DFT results

- rock-salt SnTe (space group Fm-3m): HSE06 with spin-orbit coupling ΔE$_{g}$ (smallest vertical gap minus band gap, HSE06 with SOC) 0.00 eV, SOC-induced band gap narrowing (HSE06) 0.11 eV
- RbKTa2Te2O12 (space group C2221), (110) surface: r²SCAN surface energy 1.04 J/m2
- Lu6Hf3N10 (space group C2/m): r²SCAN volume per atom 13.2 A^3/atom
- Cu$_{2}$Se$_{2}$Zn (space group No. 115): r²SCAN calculated density 6.18 g/cm^3, E$_{compound}$ − E$_{competing}$ phases 146 meV atom⁻¹, crystal binding energy relative to isolated atoms 3.15 eV/atom
- CoGaLa (space group No. 62): r²SCAN enthalpy of formation -0.37 eV/atom
- CsC8Te (space group P-1): r²SCAN net spin moment 0.00 μ_B/atom
- ThC2 (space group I4/mmm), no spin: r²SCAN volume per atom 15.4 A^3/atom; vs experiment: ThC2 (C2/c): volume = 14.69 Å³/atom (diffraction)
- LaO$_{4}$RbSi (space group No. 62), (101) face: r²SCAN VBM depth below vacuum 4.74 eV
- Au$_{3}$CuPd$_{2}$Zr$_{2}$ (space group No. 11): r²SCAN volume per atom 16.9 A^3/atom
- Ca$_{2}$Ge$_{3}$Mg$_{2}$O$_{12}$Th (space group No. 122): r²SCAN net spin moment 0.00 μ_B/atom
- CsSb$_{2}$V$_{2}$ (space group No. 12): r²SCAN highest magnetic moment on any atom 1.47 Bohr magnetons, magnetization 0.00 T, Fermi-level spin polarization magnitude 0.00 %, energy gain of the FM state over the most stable alternative spin configuration -29 meV per magnetic atom
- Cu$_{4}$P$_{8}$Si (space group No. 88): HSE06 theoretical lowest direct bandgap 2.09 eV, calculated density 4.12 g/cm^3, E$_{compound}$ − E$_{competing}$ phases 2 meV atom⁻¹
- La$_{12}$Mo$_{11}$O$_{36}$ (space group No. 2), ion: Cu, by: interstitial, directions: 1: a search for hops corrected in HSE06 (with a learned potential, which alone relaxed some or all structures) copper interstitial migration energy along the most favorable pathway (HSE06) 2.97 eV
- Ge$_{5}$Tc$_{3}$ (space group No. 52): r²SCAN net spin moment 0.12 μ_B/atom
- Be$_{4}$HfN$_{4}$ (space group No. 13): r²SCAN enthalpy of formation -1.25 eV/atom
- GeH$_{2}$O$_{4}$Sr (space group No. 43): HSE06 with spin-orbit coupling where it matters, at 300 K electron density-of-states effective mass (HSE06) 0.43 mₑ